First-principles data

[MGGAC] Zr3Pd2Zn (P4mm): N(E) within ~0.2 eV of E_F = 0.779 states/eV per atom
[r2SCAN] BaAlZn2Ga2 (P-3m1) (remark: doubtful): N(E) within ~0.2 eV of E_F = 0.447 states/eV per atom
[PBEsol] NbIr7 (Fm-3m): formation energy = -0.27 eV per atom
[r2SCAN+SOC] VTaNbIr (F-43m): N(E) within ~0.2 eV of E_F = 0.448 states/eV per atom
[PET-OMat-S (machine-learned potential)] MgI2 (I-42d) (remark: doubtful: it relaxed to a cell whose proportions differ from the given one's by over 8%): cell volume per atom = 47.0 Å3/atom; vs experiment: MgI2 (P-3m1): volume 34.18 Å³/atom (150 K, diffraction)
[SevenNet-0 (machine-learned potential)] TiPtAl (P63/mmc): lowest optical phonon frequency at Γ (imaginary shown as negative) = 40.91 cm^-1
[GFN1-xTB (tight binding)] TiPt2S2Se4 (P3m1), -1.5% (0001) biaxial strain (remark: doubtful: it relaxed to a cell whose proportions differ from the given one's by over 8%; without LO-TO splitting): highest Γ-point phonon frequency = 275 cm^-1
[PBEsol] Y2S3 (Fddd): lowest optical phonon frequency at Γ (imaginary shown as negative) = 50.04 cm^-1, direction-averaged optical dielectric constant = 6.262, n_avg (long-wavelength limit, mean over directions) = 2.502; vs experiment: Y2S3 (P21/m): refractive index 2.61 (at 589 nm, only one index listed)
[r2SCAN] Cs2ZnGeTe4 (I-42m): hole effective mass (harmonic mean over directions) = 0.558 mₑ
[HSE06+D3] HgB2C8N8 (P-3m1), +1.5% biaxial strain in the (0001) plane: calculated bandgap energy = 6.53 eV
[r2SCAN] Sr2PdAl (R3m): calculated bandgap energy = 0.00 eV
[r2SCAN+rVV10] YZn2Al2 (Fmmm): cell volume per atom = 18.0 Å3/atom
[r2SCAN] ScRuCo2C (P4/mmm), -2% biaxial strain in the (001) plane (remark: without LO-TO splitting): highest Γ-point phonon frequency = 602 cm^-1
[HSE12s] HfMoS3Te (P3m1): N(E) within ~0.2 eV of E_F = 0.372 states/eV per atom
[HSEsol+SOC] Ge3Si11 (R3m): calculated bandgap energy = 0.98 eV
[r2SCAN] BaSc2Te4 (Cccm) (remark: doubtful): m_e* = 1.23 mₑ
[PET-OMAD-S (machine-learned potential)] ordered VTa0.5Nb0.5C2 (Pmmm): lowest optical phonon frequency at Γ (imaginary shown as negative) = 21.09 cm^-1
[r2SCAN] ordered In0.5Ga0.5P0.5Sb0.5 (R3m): a-axis length = 4.253 Å, c = 41.97 Å, mass density = 5.113 g/cc, average nearest-neighbor distance ⟨d_NN⟩ = 2.575 Å, shortest Ga–neighbor distance in the first coordination shell = 2.541 Å, d_max from Ga to its first coordination shell = 2.662 Å
[HSE06+D3(BJ)] K3Ga3SeS2Te3 (P1): cell volume per atom = 26.8 Å3/atom
[BEEF-vdW] Ti8Ni2AgPd (I4/mmm): formation energy = -0.25 eV per atom
[vdW-DF-C09] Sc3Si5 (P-62m): N(E) within ~0.2 eV of E_F = 0.393 states/eV per atom
[HSE06] Cd3S2Se (Immm): lowest optical phonon frequency at Γ (imaginary shown as negative) = 57.66 cm^-1
[PET-OMat-S+D3(BJ) (machine-learned potential)] La5AuS8 (I-4): formation energy = -2.05 eV per atom
[GW (G0W0@HSE06)] YAgOSe (R-3m): calculated bandgap energy = 1.90 eV